First-principles data

With hybrid DFT (HSE06), we obtain for MoPt2-type VPt2 an atomic volume of 14.2 Å³ per atom. Experimentally, it has a volume of 14.39 Å³/atom (diffraction).

With hybrid DFT (HSE06), we obtain for Sr2LiCuP2 in #25 (1 + 1 superlattice) a compression modulus of 55 GPa.

With hybrid DFT (HSE06), we obtain for HfCu in #129 an atomic volume of 17.1 Å³ per atom.

With CHGNet 0.3.0 (machine-learned potential), we obtain for ordered SnMo0.5W0.5O4 in #44 (1 + 1 superlattice) a θD^el of 367.0 K.

Calculations on Ba2LiCuAs2 in #38 (2 + 2 superlattice) with DFT (r2SCAN) yield an atomic volume of 30.5 Å³ per atom.

Calculations on PtAuNiGa in #129 (1 + 1 superlattice) with DFT (LDA) yield a theoretical electronic band gap of 0.00 eV.

With PET-OMAD-S (machine-learned potential), we obtain for Zr3In in Pm-3n an arithmetic mean of the Voigt and Reuss shear moduli of 31.45 GPa, a Hill-averaged Young's modulus of 84.92 GPa, a C11 of 172.0 GPa, a C12 of 55.65 GPa, a C44 of 20.29 GPa and a Poisson's ratio (Voigt–Reuss–Hill average) of 0.350.

Calculations on Nb2NiRu in #123 (1 + 1 superlattice) with SCAN yield a density of states within about 0.4 eV of the Fermi energy of 0.873 states/eV per atom.

With hybrid DFT (HSE06), we obtain for BaSrCa4SeTe5 in #8 (1 + 1 superlattice) an atomic volume of 34.0 Å³ per atom.

With DFT (PBEsol), we obtain for MoWBC2 in #44 (1 + 1 superlattice) a density of states within about 0.4 eV of the Fermi energy of 0.438 states/eV per atom.

With DFT (PBEsol), we obtain for MoWB in P4/nbm (2 + 2 superlattice) a heat of formation of -0.34 eV atom⁻¹.

Calculations on rhombohedral perovskite potassium metaniobate with DFT (PBEsol) yield a median optical transition energy of 5.375 eV.

With HSE06+D3, we obtain for a sheet of LaFI2 (two layers, turned 180°, I over F) an ionization energy of 7.16 eV.

With hybrid DFT (HSE06), we obtain for MgZrCo2Ni2 in #115 (2 + 2 superlattice) (remark: doubtful: the cells may be in different spin or electronic states, so their differences needn't come from the stated change) a net spin moment of 0.46 μB per atom.

With r2SCAN+rVV10, we obtain for In2As2TeSSe4 in P3m1 (1 + 1 superlattice) (remark: doubtful) an electron band mass of 0.26 m_0.

With DFT (PBEsol), we obtain for ordered Ta0.5Nb0.5MnFe in #51 (2 + 2 superlattice) a heat of formation of -0.23 eV atom⁻¹.

With BLYP, we obtain for FeCo4 in #87 a net spin moment of 1.77 μB per atom. In the lab, Fe0.2Co0.8 (alloy) shows a saturation moment per atom of 1.95 μB.

Calculations on Mn2FeIr2CoAlGa in #25 (1 + 1 superlattice) with HISS yield an atomic volume of 13.8 Å³ per atom.

With PET-OMat-S+D3(BJ) (machine-learned potential), we obtain for ordered Mg0.25Hg0.25Cd0.5Se in #82 (1 + 1 superlattice) a compression modulus of 49 GPa.

Calculations on a sheet of SnZnS2 (two layers, parallel, S over S) with HISS (remark: doubtful) yield a WF of 3.20 eV.

Calculations on CuHg2BSe4 in #82 with MACE-MPA-0+D3(BJ) (machine-learned potential) yield an atomic volume of 22.5 Å³ per atom.

With DFT (LDA), we obtain for CuRuAl2 in #123 (2 + 2 superlattice) a density of states within about 0.4 eV of the Fermi energy of 0.394 states/eV per atom.

Calculations on MnCoZn2 in #123 with MACE-MPA-0 (machine-learned potential) yield an atomic volume of 13.1 Å³ per atom.

With RPA@r2SCAN, we obtain for L12 Pt3Ga a heat of formation of -0.48 eV atom⁻¹. When it is measured, the formation enthalpy is -165 kJ/mol (powder, direct synthesis calorimetry at 1373 K).